Computed values

We ran DFT (PBEsol) on rhombohedral Al2NP(11-20) [R3m] (8.7 Å thick) and found that its calculated direct band gap is 0.899 eV.

We ran DFT (LDA) on scheelite-type zirconium(IV) silicate(001) (7.8 Å thick) and found that its calculated direct band gap is 4.201 eV.

When tetragonal rutile tin(IV) oxide is calculated with HSE06@PBE, the calculated direct band gap is 2.473 eV. Measurements on SnO2 (P42/mnm) find a band gap of 3.5 eV (n-type electrode).

When a two-dimensional (2D) nanosheet of monoclinic In4Se3S [Cm] (1 monolayer) is calculated with DFT (LDA), the calculated direct band gap is 1.725 eV.

We ran PBEsol+D3 on tetragonal AlB2N3(100) [I-4m2] (5.4 Å thick) and found that its calculated direct band gap is 2.799 eV.

When monoclinic BiSb3Se2Te4 [Pm] is calculated with HSE06@PBE, the calculated direct band gap is 0.424 eV.

We ran DFT (PBE) on orthorhombic Al5PAs3Sb(010) [Imm2] (8.2 Å thick) and found that its calculated direct band gap is 1.166 eV.

When a thin film exposing the (100) face of zinc monoxide (ZnO) (≈11 Å thick, Zn → Mg substitution at the outermost Zn sites) is calculated with HSEsol, the calculated direct band gap is 2.970 eV.

We ran GLLB-SC on a two-dimensional (2D) nanosheet of orthorhombic tin(II) oxide (SnO) [Pmn2_1] (3L) and found that its calculated direct band gap is 3.475 eV. Experiment gives bulk SnO (P4/nmm) a smallest direct gap of 2.27 eV.

We ran PBE+D3(BJ) on berndtite (stannic sulfide) [P-3m1] and found that its calculated direct band gap is 1.737 eV. As measured, it has a smallest direct gap of 2.88 eV (CdI2 type (C6), direct transition, optical absorption).

When tetragonal SnGeO4(110) [I4_1md] (4.7 Å thick) is calculated with hybrid DFT (HSE06), the calculated direct band gap is 3.566 eV.

We ran r2SCAN+D3(BJ) on a two-dimensional (2D) nanosheet of monoclinic Sb4SSe2Te3 [Cm] (2L) and found that its calculated direct band gap is 0.580 eV.

When a two-dimensional (2D) nanosheet of monoclinic Sb3GaSe4Te2 [Cm] (1 monolayer) is calculated with DFT (LDA) (remark: doubtful: the gap is so narrow that the bands may be crossed or inverted), the calculated direct band gap is 0.509 eV.

We ran PBE0@PBE on a sheet of PbBr2 [P-3m1] (3 layers) and found that its calculated direct band gap is 4.217 eV. As measured, bulk PbBr2 (Pnma) has a band gap of 4.1 eV (8 K, two-photon excitation spectroscopy).

We ran vdW-DF-C09 on a two-dimensional (2D) nanosheet of rhombohedral hafnium chloronitride (HfNCl) [R-3m] (1 monolayer) and found that its calculated direct band gap is 2.457 eV. As measured, bulk HfNCl (R-3m) has a smallest direct gap of 4.0 eV (powder, optical spectroscopy).

We ran optB86b-vdW on trigonal GaAlNP(11-20) [P3m1] (7.0 Å thick) and found that its calculated direct band gap is 1.198 eV.

When cubic boron monoarsenide(110) [F-43m] (20.4 Å thick) is calculated with HSE06@PBE, the calculated direct band gap is 2.263 eV. Measurements on bulk BAs (zinc blende, F-43m) find a smallest direct gap of 4.12 eV (300 K, spectroscopic ellipsometry).

When the (110) surface of zinc-blende GaAs [F-43m] (4.0 Å film) is calculated with hybrid DFT (HSE06), the calculated direct band gap is 2.513 eV. Experiment gives bulk GaAs (sphalerite, F-43m) a band gap of 1.42 eV (298 K).

We ran PBE0@PBE on a two-dimensional (2D) nanosheet of rhombohedral gallium monosulfide (GaS) [R-3m] (1 monolayer) and found that its calculated direct band gap is 4.167 eV. When GaS (3-layer polytype, R-3m) is measured, the band gap is 2.55 eV (film, room-temperature photoluminescence).

We ran HSE06@PBE on tetragonal InGaTe5(100) [I-4] (11.9 Å thick) and found that its calculated direct band gap is 1.684 eV.

When monoclinic copper diphosphide (CuP2) [P2_1/c] is calculated with DFT (PBE), the calculated direct band gap is 0.870 eV.

When the (110) surface of HfSnS4 [Imma] (7.8 Å film) is calculated with PBE0@PBE, the calculated direct band gap is 2.523 eV.

When alpha-germanium(II) telluride(11-20) [R3m] (16.9 Å thick) is calculated with SCAN, the calculated direct band gap is 0.729 eV.

When a sheet of SnPtS4 [P2/m] (1 layer) is calculated with DFT (LDA), the calculated direct band gap is 1.708 eV.